Calculated properties

We ran HSE06 on Cd substituting for Zn in chalcopyrite ZnGeP2 (I-42d) (1 in 10) and found that its theoretical widest band gap in the vicinity of the Fermi level is 1.948 eV and its theoretical HOMO-LUMO energy gap ΔE$_{HL}$ is 1.948 eV. Measurements on undoped ZnGeP2 (I-42d) find a band gap of 2.2 eV. We ran MS2 on Si$_{7}$Ge$_{2}$Sn$_{5}$ (Cm, no. 8) and found that its theoretical widest band gap in the vicinity of the Fermi level is 0.226 eV and its theoretical HOMO-LUMO energy gap ΔE$_{HL}$ is 0.226 eV. When Ca$_{4}$PdO$_{6}$ (R$\bar{3}$c, no. 167) is calculated with HISS, the theoretical widest band gap in the vicinity of the Fermi level is 4.686 eV and the theoretical HOMO-LUMO energy gap ΔE$_{HL}$ is 4.686 eV. When the neutral Sn vacancy (site 1 of 2) in PbSn$_{2}$S$_{3}$ (P$\bar{1}$, no. 2) (supercell size: 36 atoms) is calculated with HSE06, the theoretical widest band gap in the vicinity of the Fermi level is 1.610 eV and the theoretical HOMO-LUMO energy gap ΔE$_{HL}$ is 0.000 eV. When In-site Ag in wolframite InNbO$_{4}$ (site fraction 1/4) is calculated with HISS, the theoretical widest band gap in the vicinity of the Fermi level is 2.630 eV, the theoretical HOMO-LUMO energy gap ΔE$_{HL}$ is 2.294 eV, the total magnetization of the cell is 2 Bohr magnetons and the highest spin moment of any atom is 0.941 Bohr magnetons. When Cu-site Hg in Cu$_{2}$ZnSiS$_{2}$Se$_{2}$ (C2, no. 5) (site fraction 1/8) is calculated with HSE06, the theoretical widest band gap in the vicinity of the Fermi level is 1.646 eV and the theoretical HOMO-LUMO energy gap ΔE$_{HL}$ is 0.000 eV. When the point defect Na_{Ba} in 2H-BaNiO3 (substituted fraction x = 1/6) is calculated with HSE06, the theoretical widest band gap in the vicinity of the Fermi level is 3.035 eV and the theoretical HOMO-LUMO energy gap ΔE$_{HL}$ is 0.000 eV. When a neutral O interstitial defect in Re$_{2}$SeTe$_{3}$ (P$\bar{1}$, no. 2) (supercell size: 36 atoms) is calculated with PBEsol, the theoretical widest band gap in the vicinity of the Fermi level is 0.521 eV and the theoretical HOMO-LUMO energy gap ΔE$_{HL}$ is 0.521 eV. We ran r²SCAN+rVV10 on In-site Ge in tetragonal Rb$_{2}$KInF$_{6}$ (site fraction 1/4) and found that its theoretical widest band gap in the vicinity of the Fermi level is 4.860 eV and its theoretical HOMO-LUMO energy gap ΔE$_{HL}$ is 0.633 eV. When Sn-site Au in rutile SnO$_{2}$ (P4$_{2}$/mnm, no. 136) (x_Au = 12.5%) is calculated with DD-PBE0 (remark: doubtful: a missing or small moment may come from starting with too little spin, or none), the theoretical widest band gap in the vicinity of the Fermi level is 1.317 eV, the theoretical HOMO-LUMO energy gap ΔE$_{HL}$ is 0.000 eV, the total magnetization of the cell is 0.000 Bohr magnetons and the highest spin moment of any atom is 0.000 Bohr magnetons. Experiment gives SnO2 (P42/mnm) a band gap of 3.7 eV (n-type). When the point defect Mo_{W} in monoclinic double perovskite Sr2CoWO6 (substituted fraction x = 1/4) is calculated with LC-ωPBE (remark: doubtful), the theoretical widest band gap in the vicinity of the Fermi level is 7.710 eV and the theoretical HOMO-LUMO energy gap ΔE$_{HL}$ is 7.710 eV. We ran rVV10 on Bi substituting for Te (next to 3 Sc) in Sc2GeSb2Te7 (P-3m1) (1 in 21) (remark: doubtful: the moment doesn't fit the electron count, so bands are partly filled on this k-mesh) and found that its theoretical widest band gap in the vicinity of the Fermi level is 0.227 eV and its theoretical HOMO-LUMO energy gap ΔE$_{HL}$ is 0.000 eV. When CdTiO$_{3}$ (Pmc2$_{1}$, no. 26) is calculated with PBEsol0, the theoretical widest band gap in the vicinity of the Fermi level is 4.676 eV and the theoretical HOMO-LUMO energy gap ΔE$_{HL}$ is 4.676 eV. Measurements on CdTiO3 (Pnma) find a band gap of 2.8 eV (powder, diffuse reflectance). We ran r2SCAN on RbRuCl$_{6}$ (R$\bar{3}$m, no. 166) and found that its theoretical widest band gap in the vicinity of the Fermi level is 0.845 eV and its theoretical HOMO-LUMO energy gap ΔE$_{HL}$ is 0.845 eV. When In-site Ga in hexagonal GdInO$_{3}$ (site fraction 1/6) is calculated with M06-SX, the theoretical widest band gap in the vicinity of the Fermi level is 3.761 eV, the theoretical HOMO-LUMO energy gap ΔE$_{HL}$ is 3.761 eV, the total magnetization of the cell is 42 Bohr magnetons and the highest spin moment of any atom is 6.889 Bohr magnetons. We ran r²SCANh on Mg substituting for Cu (site 1 of 2) in Cu2NiSnO4 (P2/m) (1 in 8) (remark: doubtful: the moment doesn't fit the electron count, so bands are partly filled on this k-mesh) and found that its theoretical widest band gap in the vicinity of the Fermi level is 1.189 eV, its theoretical HOMO-LUMO energy gap ΔE$_{HL}$ is 0.000 eV, its total magnetization of the cell is 8 Bohr magnetons and its highest spin moment of any atom is 1.720 Bohr magnetons. We ran TPSSh on Ti-site Cr in TiS$_{3}$ (P2$_{1}$/m, no. 11) (site fraction 1/8) and found that its theoretical widest band gap in the vicinity of the Fermi level is 0.914 eV, its theoretical HOMO-LUMO energy gap ΔE$_{HL}$ is 0.914 eV, its total magnetization of the cell is 2 Bohr magnetons and its highest spin moment of any atom is 2.416 Bohr magnetons. Experimentally, undoped TiS3 (P21/m) has a band gap of 1.3 eV. We ran HSE06 on P-site Te (next to 3 Al and 1 In) in In$_{5}$AlP$_{2}$As$_{4}$ (P3m1, no. 156) (site fraction 1/8) and found that its theoretical widest band gap in the vicinity of the Fermi level is 0.651 eV and its theoretical HOMO-LUMO energy gap ΔE$_{HL}$ is 0.000 eV. When Nb-site Zr in RbNbAsO$_{5}$Cl (P4/nmm, no. 129) (site fraction 1/4) is calculated with HISS, the theoretical widest band gap in the vicinity of the Fermi level is 3.673 eV, the theoretical HOMO-LUMO energy gap ΔE$_{HL}$ is 3.673 eV, the total magnetization of the cell is 1 Bohr magnetons and the highest spin moment of any atom is 0.473 Bohr magnetons. We ran BEEF-vdW on BaCoSe$_{2}$O$_{8}$ (R$\bar{3}$, no. 148) and found that its theoretical widest band gap in the vicinity of the Fermi level is 0.915 eV and its theoretical HOMO-LUMO energy gap ΔE$_{HL}$ is 0.915 eV. When Te substituting for S (site 3 of 5) in Hf2Sn2S5Se3 (Pm) (10% Te) is calculated with HSE06+D3(BJ), the theoretical widest band gap in the vicinity of the Fermi level is 0.761 eV and the theoretical HOMO-LUMO energy gap ΔE$_{HL}$ is 0.761 eV. When Hg-site Bi in CdHgSTe (I2$_{1}$2$_{1}$2$_{1}$, no. 24) (site fraction 1/8) is calculated with TASK, the theoretical widest band gap in the vicinity of the Fermi level is 0.929 eV and the theoretical HOMO-LUMO energy gap ΔE$_{HL}$ is 0.000 eV. We ran rSCAN on a neutral Si vacancy in Lu2Si2O7 (P41212) (44-atom cell) (remark: doubtful) and found that its theoretical widest band gap in the vicinity of the Fermi level is 3.178 eV. As measured, undoped Lu2Si2O7 (C2/m) has an optical gap of 7.15 eV (10 K, exciton peak in synchrotron VUV luminescence excitation). We ran HSE06 on Li$_{2}$RaSiS$_{4}$ (I$\bar{4}$2m, no. 121) and found that its theoretical widest band gap in the vicinity of the Fermi level is 3.847 eV and its theoretical HOMO-LUMO energy gap ΔE$_{HL}$ is 3.847 eV. When Sb-site Bi in Ba$_{2}$SrSb$_{2}$ (P$\bar{3}$m1, no. 164) (site fraction 1/12) is calculated with HSE12s, the theoretical widest band gap in the vicinity of the Fermi level is 0.709 eV and the theoretical HOMO-LUMO energy gap ΔE$_{HL}$ is 0.709 eV. We ran rVV10 on Hg substituting for Ga (site 4 of 6) in Ga6Se5S (P3m1) (1 in 24) and found that its theoretical widest band gap in the vicinity of the Fermi level is 0.228 eV and its theoretical HOMO-LUMO energy gap ΔE$_{HL}$ is 0.000 eV. We ran PBE0 on P-site N (site 1 of 2) in GaAlPSb (Pm, no. 6) (site fraction 1/8) (remark: doubtful) and found that its theoretical widest band gap in the vicinity of the Fermi level is 1.230 eV and its theoretical HOMO-LUMO energy gap ΔE$_{HL}$ is 1.230 eV. When Bi-site Sb in tetradymite-type Bi$_{2}$Te$_{2}$Se (R$\bar{3}$m, no. 166) (site fraction 1/14) is calculated with ωB97X, the theoretical widest band gap in the vicinity of the Fermi level is 4.616 eV and the theoretical HOMO-LUMO energy gap ΔE$_{HL}$ is 4.616 eV. As measured, Bi2Te2Se (R-3m) has a band gap of 0.3 eV (n-type). We ran HSE06 on Ag-site Ta in AgAlS$_{2}$ (P3m1, no. 156) (site fraction 1/9) and found that its theoretical widest band gap in the vicinity of the Fermi level is 1.086 eV, its theoretical HOMO-LUMO energy gap ΔE$_{HL}$ is 0.000 eV, its total magnetization of the cell is 4 Bohr magnetons and its highest spin moment of any atom is 1.559 Bohr magnetons. As measured, undoped AgAlS2 (I-42d) has a band gap of 3.13 eV (single crystal, room-temperature gap). We ran r²SCANh on YSc$_{3}$In$_{2}$N$_{6}$ (P$\bar{3}$m1, no. 164) and found that its theoretical widest band gap in the vicinity of the Fermi level is 1.954 eV and its theoretical HOMO-LUMO energy gap ΔE$_{HL}$ is 1.954 eV. We ran HSE06 on Sb substituting for P in K3BP2 (C2/c) (1 in 8) and found that its theoretical widest band gap in the vicinity of the Fermi level is 2.269 eV and its theoretical HOMO-LUMO energy gap ΔE$_{HL}$ is 2.269 eV. We ran MN12-SX on Tl substituting for Cs in Cs2SrF4 (I4/mmm) (1 in 10) and found that its theoretical widest band gap in the vicinity of the Fermi level is 5.971 eV and its theoretical HOMO-LUMO energy gap ΔE$_{HL}$ is 5.971 eV.